First-principles data

Formula; Symmetry; Case; Method; Remark; Calculated band gap [eV]; measured
LaSO; Cmce, No. 64; -1.5% uniaxial strain along [100]; r2SCAN meta-GGA; -; 1.90; unstrained LaSO (Cmce): band gap 2.56 eV (powder, diffuse reflectance)
WMoSeS₂Te; -; 2D slab, +1.6% uniaxial strain along a shortest lattice vector; HSE06@PBE; -; 1.97; -
YAlN₂; P3̄m1, No. 164; -; DFT (PBE); doubtful: so small a gap may close between the k-points; 0.08; -
ZnSiO3; C2/m; +3% uniaxial strain along [010], other dimensions held; PBE0@PBE; -; 5.12; -